DFT results

Compound	Symmetry	Case	Functional	Total magnetic moment per atom [μ_B/atom]	measured
MnFePd3Ni3	Pmmm	+2.4% uniaxial strain along [010]	r2SCAN meta-GGA	1.3	-
Rb<sub>2</sub>VO<sub>3</sub>	Cmce	-	r2SCAN meta-GGA	0.0	-
Fe<sub>2</sub>PtPd	Pmmm	-	DFT (PBEsol)	1.6	-
RhCo	P-6m2	(0001) in-plane biaxial strain of +2%	DFT (PBEsol)	1.2	-
spinel CdCr2S4	Fd-3m	-	HSE06 hybrid DFT	0.9	saturation moment per atom 0.8286 μB (single crystal, 4.5 K, SQUID magnetometry at 1 T)
PdCrO<sub>2</sub>	C2/m	ε_[010] = +1.5%, uniaxial	revPBE	0.0	-
Pd2NiZn	Pmm2	-	DFT (PBEsol)	0.1	-
YScFe<sub>4</sub>	F-43m	(001) in-plane biaxial strain of -1.5%	DFT (PBEsol)	0.9	-
TiNbO4	P-4m2	-	DFT (PBE)	0.1	-
cubic FeF<sub>3</sub>	Pm-3m	biaxially strained by +1.6% in the (001) plane, cell otherwise fixed	r2SCAN meta-GGA	1.2	-
TiCoCu<sub>2</sub>	Pmmm	-	DFT (PBE)	0.1	-
NaCr<sub>3</sub>O<sub>2</sub>F<sub>6</sub>	P2<sub>1</sub>/c	-	r2SCAN meta-GGA	0.2	-
CoAgCu	Imm2	at a pressure of 3 GPa	DFT (PBEsol)	0.5	-
CuO<sub>2</sub>	Fd-3m	at a pressure of 4 GPa	DFT (PBE)	0.3	-
Sr2YFe3O8	P4/mmm	-	PBE+U	0.0	-
Co<sub>2</sub>InAlO<sub>5</sub>	P6<sub>3</sub>/mmc	-	r2SCAN meta-GGA	0.0	-